Compound  Symmetry  Case  Functional  Remark  Mean electron effective mass [m_e]  expt.
Sr2ZrSnO6  I4/m  -  r²SCAN  -  0.53  -
SnGeSiN4  Pm  under +5.4% shear between [010] and [001]  GGA-PBE  -  0.26  -
Ba2LaNbO6  C2/m  -  GGA-PBEsol  -  0.79  -
WCrO6  Cmm2  on the lattice of WMoO6  GGA-PBE  doubtful  1.20  -
ordered Na0.5Li0.5H  P4/mmm  (001) plane strained biaxially by -1%  GGA-PBEsol  doubtful  0.45  -
PZT 50/50 (Pb2ZrTiO6)  Fm-3m  -  GGA-PBE  doubtful  0.78  -
cinnabar (HgS)  P3221  -3% biaxial strain in the (0001) plane, other dimensions held  PBE+D3(BJ)  -  0.67  unstrained HgS (sphalerite, F-43m): electron mass = 0.045 m_e
cubic perovskite potassium lead tribromide  -  -  GGA-PBEsol  -  0.19  -
Ga2Al2GeO8  Cm  -  GGA-PBE  -  0.32  -
Li2Sr6SbAsO12  R-3  (11-20) plane strained biaxially by -1.6%  GGA-PBEsol  -  0.44  -
SrZrO3  P63/mmc  -  RPBE  -  0.66  -
GeSSe  Pc  -  GGA-PBEsol  -  0.66  -
M'-LuTaO4  P2/c  +1.5% uniaxial strain along [010]  r²SCAN  doubtful  2.15  -
K3Cu3As2  R-3m  -3% biaxial strain in the (0001) plane  GGA-PBE  -  0.33  -
Zr2SSe3  -  sheet  r²SCAN  doubtful  1.01  -
ordered Mg0.2Zn0.8S  R3m  -  PW91  -  0.19  -
Li2TaNbO6  C2  uniaxial strain ∥ [001]: +2%  rSCAN  -  2.75  -
Li2SiO3  Cmc21  -3.6% biaxial strain in the (001) plane  GGA-PBEsol  -  0.55  -
ordered GaP0.25As0.75  Amm2  (001) plane strained biaxially by +1.5%  r²SCAN  -  0.07  GaP0.25As0.75 (alloy, F-43m): electron mass = 0.15 m_e (5.7e+18 carriers per cm³, 300 K, n-type, reflectivity and Faraday rotation)
ordered Ti0.25Zr0.75O2  I4/mmm  -  GGA-PBE  doubtful  1.70  -
In2AlBN4  Cm  -  r²SCAN  -  0.19  -
B4SbP3  P-43m  +3% biaxial strain in the (110) plane  GGA-PBE  -  0.33  -
SrPbTi2O6  P4/mmm  (001) plane strained biaxially by +2.25%  mBJ  -  0.86  -
TiGeO4  Pmmm  under uniaxial strain of +2% in the [100] direction, other dimensions fixed  GLLB-SC  -  0.45  -
Cd3MgSn2O8  Pm  (100) plane strained biaxially by +1%  PW91  -  0.17  -
beta-bismuth monoiodide  C2/m  -  PBE+D3(BJ)  -  0.15  electron mass = 0.15 m_e (2.6e+18 carriers per cm³, in the basal plane, Shubnikov-de Haas cyclotron mass)
LuYAl2O6  R32  -  GGA-PBEsol  -  1.47  -
HfGeO4  I41/a  +3% biaxial strain in the (001) plane  GGA-PBE  -  0.77  -
K2NiF4-type dicalcium silicate  -  +2% biaxial strain in (110), no Poisson relaxation  GGA-PBEsol  -  0.63  -
Ga5AlP6  P3m1  uniaxial strain ∥ [1-100]: -1%  DFT-LDA  -  0.31  -
ordered Zr0.5Ti0.5O2  Cmmm  -  r²SCAN  doubtful  0.93  -
Y3Au3Sb4  I-43d  -  GGA-PBEsol  -  0.25  -